Computed values

monoclinic ordered Si₀.₅Ge₀.₁₂₅Sn₀.₃₇₅ (P2, #3) by r2SCAN+SOC -> atomic volume 25.5 Å^3/atom
trigonal LaCuS₂ (P3m1, #156) by r2SCAN+SOC -> atomic volume 22.8 Å^3/atom [expt.: LaCuS2 (P21/c): volume = 20.70 Å³/atom (diffraction)]
monoclinic Sc₃SbGa₄O₁₂ (P2, #3) by GGA-PBEsol -> atomic volume 11.9 Å^3/atom
monoclinic ordered Mg₀.₆Zn₀.₁Cd₀.₃ (Cm, #8) by r²SCAN -> atomic volume 21.6 Å^3/atom
orthorhombic Sr₂OI₂ (Ibam, #72) by SevenNet-l3i5+D3(BJ) (machine-learned potential) -> atomic volume 31.2 Å^3/atom [expt.: volume = 31.09 Å³/atom (173 K, diffraction)]
monoclinic Y₅InN₆ (P2/m, #10) by r2SCAN+D3(BJ) -> atomic volume 14.2 Å^3/atom
triclinic TaW₅ (P1̄, #2) by HSE -> atomic volume 16.1 Å^3/atom
orthorhombic In₅N₂PSb₂ (Imm2, #44) by r²SCAN -> atomic volume 24.0 Å^3/atom